Formula & Space group & Case & Functional & Remark & Result & lab value \\
\hline
(10$\bar{1}$1)-oriented Sn$_4$CuPd$_2$ surface & R$\bar{3}$m, no. 166 & film 7.4 angstroms in thickness & PET-OMat-S (machine-learned potential) & - & surface energy σ 0.59 J/m2 & - \\
AgSnBi & I4mm & (110) surface, 11.9 Å film & GGA-PBEsol & - & surface energy σ 0.44 J/m2 & - \\
Hf$_3$Sr$_2$S$_8$ & C2/m, no. 12 & Br dopant on a S site (site 1 of 3), 1 out of 16 & DFT-LDA & - & calculated largest gap near E$_F$ 1.732 eV; calculated E$_{LUMO}$ − E$_{HOMO}$ 0.000 eV & - \\
Al$_2$B$_4$PAs$_5$ & Cm, no. 8 & neutral Al vacancy (next to 2 As and 2 P), cell size N$_{atoms}$ = 36 & r2SCAN+D3(BJ) & doubtful & total spin magnetic moment of the cell 0.333 μ_B; max. atomic spin moment m$_s$ 0.059 μ_B & - \\
Al$_2$Cr$_3$TaC$_2$ & P3m1, no. 156 & neutral C vacancy (next to 3 Cr and 3 Ta), cell size N$_{atoms}$ = 32 & optB88-vdW & - & density of states N(E) averaged over approximately E$_F$ ± 0.4 eV 0.704 states/eV per atom & - \\
Y$_4$SbAsSe$_2$ & P2/m, no. 10 & neutral Y self-interstitial, 32-atom supercell, elemental reference states & PET-MAD-S 1.6 (machine-learned potential) & - & defect formation enthalpy ΔH$_f$ 4.52 eV & - \\
L12 Ru$_3$Nb & - & - & r²SCAN & - & lattice constant a 3.872 angstrom; crystallographic density D$_x$ 11.34 g/cm³; ⟨d$_{NN}$⟩ 2.738 angstrom; smallest interatomic separation 2.738 angstrom & - \\
TaTiAlO$_6$ & P4$_2$nm, no. 102 & - & GGA-PBEsol & - & atomic volume 10.3 Å3/atom & - \\
Hf6PtP2 & P-62m & (10-10) surface, 19.0 Å film & r²SCAN & - & ⟨d$_{NN}$⟩ 2.695 angstrom; slab thickness between the outermost nuclei 17.45 angstrom; smallest interatomic separation 2.593 angstrom & - \\
YTiGe & I4/mmm & neutral Ge vacancy, 30-atom cell, from the pure elements & r²SCAN & - & defect formation enthalpy ΔH$_f$ 3.69 eV & - \\
Au$_6$La$_5$Sr & Cmmm, no. 65 & - & MACE-MPA-0 (machine-learned potential) & - & atomic volume 27.2 Å3/atom & - \\
MoLi$_2$NaF$_6$ & R$\bar{3}$, no. 148 & Cl dopant on a F site, 1 out of 24 & r²SCAN & - & calculated largest gap near E$_F$ 2.931 eV; calculated E$_{LUMO}$ − E$_{HOMO}$ 2.931 eV & - \\
CoLa & R$\bar{3}$m, no. 166 & Au dopant on a Co site, 1 out of 14 & HSE & - & density of states N(E) averaged over approximately E$_F$ ± 0.4 eV 0.740 states/eV per atom & - \\
MoTe$_2$ & - & two-dimensional structure & DFT-LDA & - & ionisation energy 5.24 eV & - \\
GaTa$_5$Si$_2$ & Fmmm, no. 69 & Zn dopant on a Ga site, 1 out of 4 & GGA-PBEsol & - & density of states N(E) averaged over approximately E$_F$ ± 0.4 eV 0.315 states/eV per atom & - \\
(110)-oriented Ta$_2$Ti surface & I4/mmm, no. 139 & film 13.9 angstroms in thickness & PBEsol+SOC & - & electron work function 4.76 eV & - \\
Mo3VS6Se2 & Pm & neutral Se vacancy (next to 1 Mo and 2 V), 24-atom cell & OFR2 & doubtful: the average over energy may be far from the value at the Fermi level itself, and can even change the other way & density of states N(E) averaged over approximately E$_F$ ± 0.4 eV 0.221 states/eV per atom & - \\
β-PbO2 & P42/mnm & - & GGA-PBEsol & - & atomic volume 14.2 Å3/atom & volume 13.87 Å³/atom (diffraction) \\
Pt$_4$ZrS$_5$Se$_5$ & Cm, no. 8 & two-dimensional structure, thickness 1 layer & r2SCAN+D3(BJ)-ATM & doubtful & electron affinity (EA) 4.85 eV & - \\
AlRh$_2$Ta & - & film, in (110) orientation,, thickness ≈ 10 Å & HSE & - & calculated E$_g$ 0.00 eV & - \\
Zn$_3$AuAgRh & I4/mmm, no. 139 & - & HSE & - & compression modulus 120 GPa & - \\
ZnSnPBi & Cc, no. 9 & - & r²SCAN & - & ΔH$_f$ -0.09 eV/atom & - \\
Sn2Ge2S3Se5 & Pm & sheet, 3 layers & MVS & doubtful & ionisation energy 6.77 eV & - \\
Zn$_2$Ag$_3$CuSi$_2$Te$_8$ & C2, no. 5 & - & HSE & doubtful: it includes the strain energy of another functional's geometry & Cu$_2$ZnSiTe$_4$–Ag$_2$ZnSiTe$_4$ mixing energy (I$\bar{4}$2m endmembers as reference) 5.330 meV/atom & - \\